Calculated properties

Ta3Tl (P4/mmm), at 3 GPa | PET-OMat-S (machine-learned potential) (remark: without LO-TO splitting) | highest phonon wavenumber at q = 0 (without LO–TO splitting) 185 1/cm
SrAu2InSn (Imm2, #44) | DFT (r2SCAN) (remark: without LO-TO splitting) | highest phonon wavenumber at q = 0 (without LO–TO splitting) 176 1/cm
GaInNAs (Pmn21) | PET-MAD-S 1.6 (machine-learned potential) (remark: without LO-TO splitting) | highest phonon wavenumber at q = 0 (without LO–TO splitting) 565 1/cm
TaPd5 (Cmmm, #65), +2.4% biaxial strain in the (010) plane | DFT (r2SCAN) (remark: without LO-TO splitting) | highest phonon wavenumber at q = 0 (without LO–TO splitting) 206 1/cm
Pb4GeSe3Te2 (R3m, #160), on the lattice of Pb4SnSe3Te2 | PET-OMat-S (machine-learned potential) (remark: without LO-TO splitting) | highest phonon wavenumber at q = 0 (without LO–TO splitting) 145 1/cm
B3Al3P2Sb4 (P3m1, #156) | DFT (PBEsol) (remark: without LO-TO splitting) | highest phonon wavenumber at q = 0 (without LO–TO splitting) 793 1/cm
Cs3La3S3Te2Se (Cm, #8) | SevenNet-0 (machine-learned potential) (remark: without LO-TO splitting) | highest phonon wavenumber at q = 0 (without LO–TO splitting) 188 1/cm
CrN2 (P-6m2, #187) | BEEF-vdW (remark: without LO-TO splitting) | highest phonon wavenumber at q = 0 (without LO–TO splitting) 1114 1/cm
Ti5WIn2 (I4/mmm) | hybrid DFT (HSE06) (remark: without LO-TO splitting) | highest phonon wavenumber at q = 0 (without LO–TO splitting) 268 1/cm
SrPtTeO6 (P312, #149), -3% biaxial strain in the (0001) plane | DFT (PBEsol) (remark: without LO-TO splitting) | highest phonon wavenumber at q = 0 (without LO–TO splitting) 669 1/cm
KSbS2 (C2/c) | DFT (PBEsol) (remark: without LO-TO splitting) | highest phonon wavenumber at q = 0 (without LO–TO splitting) 321 1/cm
SnSi5C6 (P3m1, #156) | DFT (PBEsol) (remark: without LO-TO splitting) | highest phonon wavenumber at q = 0 (without LO–TO splitting) 924 1/cm
Al3B2P3N2 (R3m, #160) | MACE-MPA-0 (machine-learned potential) (remark: without LO-TO splitting) | highest phonon wavenumber at q = 0 (without LO–TO splitting) 731 1/cm
K2CaIBr3 (Cm, #8), +3% uniaxial strain along [010], other dimensions held | DFT (r2SCAN) (remark: without LO-TO splitting) | highest phonon wavenumber at q = 0 (without LO–TO splitting) 198 1/cm
Sc2RuNi (P4/mmm, #123), at 20 GPa | SevenNet-0 (machine-learned potential) (remark: without LO-TO splitting) | highest phonon wavenumber at q = 0 (without LO–TO splitting) 295 1/cm
HfMnAu4 (C2/m, #12), +1.5% shear strain between [010] and [100] | DFT (PBEsol) (remark: without LO-TO splitting) | highest phonon wavenumber at q = 0 (without LO–TO splitting) 192 1/cm
Co3Ni (Pm-3m, #221) | DFT (PBEsol) (remark: without LO-TO splitting) | highest phonon wavenumber at q = 0 (without LO–TO splitting) 260 1/cm
Co2NiAl (P4/mmm), -2% uniaxial strain along [110] | HSE03 (remark: without LO-TO splitting) | highest phonon wavenumber at q = 0 (without LO–TO splitting) 348 1/cm
K3HCl2 (P-3m1, #164) | DFT (r2SCAN) (remark: without LO-TO splitting) | highest phonon wavenumber at q = 0 (without LO–TO splitting) 630 1/cm
ordered Mg0.5Cd0.5O (R3m, #160), at 8 GPa | DFT (PBEsol) (remark: without LO-TO splitting) | highest phonon wavenumber at q = 0 (without LO–TO splitting) 619 1/cm
CuCNS (P63mc), +3.6% shear strain between [0001] and [1-100] | DFT (r2SCAN) (remark: without LO-TO splitting) | highest phonon wavenumber at q = 0 (without LO–TO splitting) 2206 1/cm [expt.: unstrained CuCNS (3-layer polytype, R3m): highest zone-centre phonon 2173 cm⁻¹ (powder, Raman)]
PtSeTe (P-3m1, #164), -0.75% uniaxial strain along [1-100] | HSE06+D3(BJ) (remark: without LO-TO splitting) | highest phonon wavenumber at q = 0 (without LO–TO splitting) 227 1/cm
Ti3InB4 (Pmmm, #47) | hybrid DFT (HSE06) (remark: without LO-TO splitting) | highest phonon wavenumber at q = 0 (without LO–TO splitting) 905 1/cm
NbVAu2 (P4/mmm, #123), +0.75% biaxial strain in the (110) plane | DFT (PBEsol) (remark: without LO-TO splitting) | highest phonon wavenumber at q = 0 (without LO–TO splitting) 213 1/cm
CaAl2Te4 (P4/nbm, #125), -1% biaxial strain in the (001) plane | DFT (r2SCAN) (remark: without LO-TO splitting) | highest phonon wavenumber at q = 0 (without LO–TO splitting) 372 1/cm
GaSiO3 (P-31m, #162) | DFT (PBEsol) (remark: without LO-TO splitting) | highest phonon wavenumber at q = 0 (without LO–TO splitting) 879 1/cm
Pb3MgSe2Te2 (R3m) | DFT (r2SCAN) (remark: without LO-TO splitting) | highest phonon wavenumber at q = 0 (without LO–TO splitting) 212 1/cm
NaLaOsH6 (F-43m) | PBEsol+D3(BJ) (remark: without LO-TO splitting) | highest phonon wavenumber at q = 0 (without LO–TO splitting) 1923 1/cm
RbAu2PS4 (I222, #23), on the lattice of RbAu2PSe4 | MACE-MPA-0 (machine-learned potential) (remark: without LO-TO splitting) | highest phonon wavenumber at q = 0 (without LO–TO splitting) 445 1/cm
Li3NbO4 (I4/mmm, #139), +1.5% biaxial strain in the (110) plane | DFT (PBEsol) (remark: without LO-TO splitting) | highest phonon wavenumber at q = 0 (without LO–TO splitting) 679 1/cm
AgAl2AsTe2 (I-4m2, #119) | DFT (r2SCAN) (remark: without LO-TO splitting) | highest phonon wavenumber at q = 0 (without LO–TO splitting) 368 1/cm
ordered InP0.6As0.4 (I-4m2, #119) | DFT (r2SCAN) (remark: without LO-TO splitting) | highest phonon wavenumber at q = 0 (without LO–TO splitting) 325 1/cm